DFT results

Ba2Ca2SiGeSe8 in Pm; HSE; volume 29 Å³/atom
CdS in P3121; rSCAN; volume 22 Å³/atom [observed: CdS (F-43m): volume 24.81 Å³/atom (diffraction)]
Ga2NP in P3m1; GGA-PBEsol; volume 15 Å³/atom
PdNiSn4 in P4/mmm; r²SCAN; lowest optical phonon at the zone centre (negative if imaginary) 73.34 cm⁻¹
Ca2GeO4 in Pbam; rigid-ion Morse (force field); volume 12 Å³/atom [observed: Ca2GeO4 (Pnma): volume 14.46 Å³/atom (295 K, diffraction)]
AlGaNSb in Cc; GGA-PBEsol; formation energy -0.3 eV/atom
cubic Ca2Si, +3% uniaxial strain along [001]; HSE; computed smallest direct gap 0.989 eV [observed: unstrained Ca2Si (Pnma): band gap 0.9 eV (298 K, from conductivity slope or optical absorption edge, not stated which)]
YLa2MgN in P4/mmm, on the lattice of MgLa2InN; r2SCAN-L; density of states within about 0.2 eV of the Fermi level 1.134 states/eV per atom
CdMgO2 in Pmmn; DFT-LDA; computed smallest direct gap 1.841 eV
Ti4AsSiN2 in P-6m2; HSE12s+SOC; computed band gap 0.0 eV
GaB2Sb3 in P3m1; GGA-PBEsol; volume 21 Å³/atom
Hf2PtSe6 in R-3, on the lattice of Hf2ZrSe6; rVV10 (remark: without LO-TO splitting); highest zone-center phonon 198 cm-1
Hg6SSe5 in P3m1; HISS; computed band gap 0.2 eV
ZnCuNiTa in F-43m; GGA-PBEsol; density of states within about 0.2 eV of the Fermi level 0.390 states/eV per atom; mean Fermi velocity 3.639 10⁵ m/s; shear modulus (Hill average) 55.99 GPa; Young's modulus (Hill average) 153.3 GPa; elastic constant C11 223.8 GPa; elastic constant C12 181.7 GPa
AlRh2Ta in P4/mmm; GGA-PBEsol; elastic Debye temperature 427.9 K
Y2O2IBr in C2/m; r2SCAN+rVV10; electron effective mass 1.08 m_e
rutile RuO2, +3% biaxial strain in the (110) plane, other dimensions held; HISS; computed band gap 0.0 eV [observed: unstrained RuO2 (P42/mnm): band gap 0 eV (a metal, no gap)]
Sr5In in R32; r²SCAN; volume 47 Å³/atom
CaBiAlO4 in C2/m; r²SCAN (remark: doubtful); hole mass (harmonic mean over directions) 3.914 m_e
CaYCu2Ge2 in P-3m1; r²SCAN (remark: doubtful: it relaxed to a cell whose proportions differ from the given one's by over 8%); computed band gap 0.0 eV
RuPdF6 in R-3, +0.5% biaxial strain in the (0001) plane; SevenNet-0 (machine-learned potential) (remark: without LO-TO splitting); highest zone-center phonon 501 cm-1
CdN6 in C2, -1.2% uniaxial strain along [100]; r2SCAN+SOC; volume 14 Å³/atom
Li2CaGeSe2S2 in Fmm2; DSH; computed band gap 3.4 eV
Nb3Ru6MnFe2 in Immm; r²SCAN; spin polarisation near the Fermi level 30.55 %; highest zone-centre vibration of the computed cell 258.3 cm⁻¹; largest spin moment on one atom 3.950 μB; energy of mixing from NbRu2Fe and NbRu2Mn in the Fm-3m structure -1.997 meV/atom